Computed values

| formula | space group | case | functional | remark | result | expt. |
|---|---|---|---|---|---|---|
| MgCd$_2$Hg$_2$Se$_5$ | I$\bar{4}$m2 | - | PET-OMat-S (machine-learned potential) | - | softest optical mode frequency at q = 0 (negative if unstable) 21.76 cm-1 | - |
| AlAsO4 | Cmcm | - | r2SCAN+D4 | - | volume per atom 10.3 Å³/atom | AlAsO4 (P3121): volume 13.68 Å³/atom (diffraction) |
| Sc$_2$TiPd$_3$ | P2/m | - | PET-OMat-S (machine-learned potential) | - | volume per atom 17.6 Å³/atom | - |
| Ca2AgY | P4mm | - | GGA-PBEsol | without LO-TO splitting | highest-frequency Γ mode without LO–TO splitting 161 cm-1 | - |
| ZnInF$_6$ | R$\bar{3}$ | - | HSE | - | volume per atom 15.3 Å³/atom | - |
| RbLaSnBr$_6$ | P312 | -1% biaxial strain parallel to (11$\bar{2}$0) | GGA-PBEsol | without LO-TO splitting | highest-frequency Γ mode without LO–TO splitting 166 cm-1 | - |
| PtGeSi | F-43m | - | HSEsol | - | softest optical mode frequency at q = 0 (negative if unstable) 70.30 cm-1 | - |
| CdHgZn2Te4 | Cm | - | B3LYP | - | Debye temperature from elastic constants 182.4 K | - |